First-principles data

## Al3 As2 B1 N2 in Pmm2
GGA-PBE results
remark: without LO-TO splitting
top zone-centre optical mode: 715 1/cm

## PbSnAs2 in R3m
PET-OMAD-S+D3(BJ) (machine-learned potential) results
remark: without LO-TO splitting
top zone-centre optical mode: 242 1/cm

## wurtzite ZnTe in P63mc, -1% uniaxial strain along [0001]
PET-OMat-S+D3(BJ) (machine-learned potential) results
remark: without LO-TO splitting
top zone-centre optical mode: 189 1/cm
experiment: unstrained ZnTe (zinc blende, F-43m): highest zone-centre phonon = 177 cm⁻¹ (single crystal, 300 K, off-resonance Raman)

## tungsten(IV) oxide in P4₂/mnm, lattice fixed to that of PbO₂
r²SCAN results
remark: without LO-TO splitting
top zone-centre optical mode: 386 1/cm

## MgZn3S3Te in P3m1, -1.5% uniaxial strain along [11-20]
MACE-MPA-0 (machine-learned potential) results
remark: without LO-TO splitting
top zone-centre optical mode: 336 1/cm

## Ag3 Cs1 S2 in C2/m
GGA-PBEsol results
remark: without LO-TO splitting
top zone-centre optical mode: 279 1/cm

## CuPt-ordered In₀.₅Ga₀.₅Sb, (0001) biaxial strain, ε∥ = +2.4%, ε⊥ = 0
PET-OMat-S (machine-learned potential) results
remark: without LO-TO splitting
top zone-centre optical mode: 183 1/cm

## Ba1 O6 Sr1 Zr2 in Fm3̄m
r²SCAN results
remark: without LO-TO splitting
top zone-centre optical mode: 828 1/cm